We ran DFT (PBEsol) on Y2ScInN4 in R3m, #160 and found that its cell volume per atom is 13.0 Å³/atom. When cubic caesium cadmium bromide is calculated with DFT (PBEsol), the cell volume per atom is 32.9 Å³/atom. When it is measured, the volume is 30.28 Å³/atom (diffraction).